## IrCo$_3$ in Cmmm, (001) plane strained biaxially by -1.5%
DFT (PBEsol) results
DOS near E$_F$ (about ±0.2 eV): 1.387 states/eV per atom
average Fermi velocity: 3.141 10⁵ m/s
DOS spin polarization near E$_F$: -20.32 %
maximum atom-resolved spin moment: 1.688 Bohr magnetons
strain energy: 7.529 meV atom⁻¹
half-trace of the in-plane stress tensor (compression negative): -7.327 GPa

## AgZrS$_2$ in R3m, in the LiZrS$_2$ lattice
DFT (PBE) results
DOS near E$_F$ (about ±0.2 eV): 0.371 states/eV per atom
average Fermi velocity: 4.937 10⁵ m/s

## Sb2SSeI2 in P21/m, -2.4% uniaxial strain along [001]
PBE+D3(BJ) results
volume per atom: 29.4 Å³/atom

## FePdNiPt in P4/mmm
DFT (PBEsol) results
a: 3.775 Å
cell length c: 7.325 Å
ρ$_{calc}$: 13.23 g/cm³
nearest-neighbor distance averaged over all atoms: 2.573 Å

## fcc Li
MS2 results
DOS near E$_F$ (about ±0.2 eV): 0.477 states/eV per atom
average Fermi velocity: 8.196 10⁵ m/s
orientationally averaged unscreened plasma frequency: 6.774 eV
bulk resistivity × MFP, directional mean: 9.437 10⁻¹⁶ Ω m²
ΔE vs. BCC: -9.54 meV atom⁻¹
measured: Li (Im-3m): plasma energy 6.4 eV (by fitting optical data)

## AuCu3-type YSn$_3$ in Pm$\bar{3}$m, uniaxially strained by -3.6% along [111]
CHGNet 0.3.0 (machine-learned potential) results
volume per atom: 26.4 Å³/atom

## GaBNP in Pmn2$_1$
r2SCAN meta-GGA results
E$_{form}$: -0.51 eV atom⁻¹

## InAu$_7$O$_4$ in C2/m
HSE06 hybrid DFT results
computed band gap: 1.33 eV

## CdAl in Fd$\bar{3}$m
DFT (PBEsol) results
E$_{form}$: 0.20 eV atom⁻¹

## ZrSe2, sheet, +6% uniaxial strain in its plane, at right angles to a shortest lattice vector, other dimensions held
DFT (PBEsol) results
E$_{vac}$ − E$_{VBM}$: 5.62 eV

## Bi2SSeTe in R3m, #160, (0001)-plane biaxial strain: -1%
PBE+D3(BJ) results
computed lowest direct band-gap energy E$_{dir}$: 0.266 eV

## AlTiGeN in P$\bar{6}$m2, under 1.5 GPa pressure
rev-vdW-DF2 results
volume per atom: 15.9 Å³/atom

## Pb$_2$SSe in Amm2
DFT-LDA results
m$_h$* (harmonic average over directions): 0.159 m_e

## cubic Co$_3$O$_4$, (111) plane strained biaxially by +1.6%
DFT (PBEsol) results
remark: doubtful
strain energy: 4.792 meV atom⁻¹

## Nb$_2$S$_3$Se in Pm
DFT-LDA results
remark: doubtful: it includes the strain energy of another functional's geometry
E$_{form}$: -1.12 eV atom⁻¹

## V2WCN2 in Amm2
DFT (PBEsol) results
maximum first-shell bond length around vanadium: 2.103 Å

## Pt$_5$SnPb in P4/mmm
DFT (PBE) results
volume per atom: 18.6 Å³/atom

## ZrN in P6$_3$/mmc
DFT (PBEsol) results
ρ$_{calc}$: 7.112 g/cm³
nearest-neighbor distance averaged over all atoms: 2.311 Å
a: 3.170 Å
cell length c: 5.648 Å
average Zr-site bond length (6 nearest neighbors): 2.311 Å
measured: ZrN (NaCl type, Fm-3m): density 7.349 g/cm³ (X-ray density)

## CoAgAl$_2$ in P4/mmm, (001) plane strained biaxially by -1%
DFT (PBEsol) results
DOS near E$_F$ (about ±0.2 eV): 0.356 states/eV per atom
DOS spin polarization near E$_F$: 9.69 %
maximum atom-resolved spin moment: 0.467 Bohr magnetons
strain energy: 0.846 meV atom⁻¹
half-trace of the in-plane stress tensor (compression negative): -1.155 GPa

## TlTaO$_4$ in Cmc2$_1$
DFT (PBE) results
electron band mass: 0.37 m_e

## LiNbO3-type LiTaO$_3$, uniaxially strained by +1.5% along [11$\bar{2}$0]
PW91 results
electron band mass: 0.93 m_e

## AgCuCl$_2$ in P3m1
DFT (PBE) results
m$_h$* (harmonic average over directions): 0.851 m_e

## alpha-Si$_3$N$_4$, under +4.5% shear between [1$\bar{1}$00] and [0001]
DFT (PBE) results
remark: doubtful
m$_h$* (harmonic average over directions): 1.387 m_e

## Ba$_2$SrTi$_3$O$_9$ in Cmmm
r2SCAN meta-GGA results
electron band mass: 0.63 m_e